Computed values

At the r2SCAN+rVV10 level, the (101) surface of NbPt5Si2 (P4/mcc) shows a WF of 5.0 eV.
According to r2SCAN+D4, Ta4S (P4/nmm) has a G-modulus of 64 GPa and a Young modulus of 159 GPa.
According to r2SCAN, B33 TiNi (Cmcm, #63) has a mean formation energy of a set of vacancies of 2.08 eV.
At the r2SCAN level, the (114) surface of Y2Ge5 (Pmmn) shows a WF of 3.7 eV.
According to PBEsol, La3Co4Si2B2Br (I-4m2, #119) has a heat of formation of -0.8 eV/atom.
At the G0W0 with spin-orbit coupling level, α-PbO2-type SnO2 (Pbcn) shows a calculated electronic band gap of 3.7 eV. Experiment gives SnO2 (Pbcn) a band gap of 3.74 eV (film, optical transmission).
According to HSE06, Cu2Ti3O7 (P-1, #2) has a calculated electronic band gap of 2.3 eV.
According to r2SCAN+rVV10, InSiS3 (R-3) has a heat of formation of -0.7 eV/atom.
According to r2SCAN, Ru2Ta3O10 (P21/c, #14) (remark: the magnetic order is undecided) has a maximum on-site magnetic moment of 0.31 μB, a μ_0M_s of 0.07 T, a Fermi-level spin polarization magnitude of 100 % and an energy advantage of parallel spin alignment over the best alternative arrangement of -1 meV per magnetic atom.
According to r2SCAN, SrNiO2 (P212121) has a K0 of 71 GPa.
According to r2SCAN, Cu3S2 (R32, #155) has a heat of formation of -0.2 eV/atom.
According to r2SCAN, PtCuBe4 (F-43m, #216) has a mean atomic volume of 9 Å³ per atom.
At the r2SCAN level, Rb2TiO3 (Cmcm) shows a magnetic moment of 0.0 Bohr magnetons per atom.
According to r2SCAN+rVV10, β-GeSe2 (P21/c) has a D_calc of 4.34 g/cm3, an E_hull (compound itself excluded from the hull) of 9 meV/atom and a cohesive energy of the solid of 3.45 eV/atom. In the lab, it shows a density of 4.39 g/cm³ (layered, α-GeS2 type). In the lab, GeSe2 (phase not stated) shows a cohesive energy of 3.14 eV per atom (heats of formation).
At the the study of a defect (r2SCAN+rVV10, against HSE06's band edges) level, Li(Be) in MgBe12C5N2 (R-3m, #166) shows a ΔHf of the defect at EF = E_VBM + Eg/2 in its most favorable growth limit of -0.10 eV.
According to r2SCAN, half-Heusler TiCoSb (slab: large) (remark: −0.73 eV on another face) has a hydrogen adsorption energy minus nitrogen adsorption energy with the r2SCAN meta-GGA functional of 0.08 eV.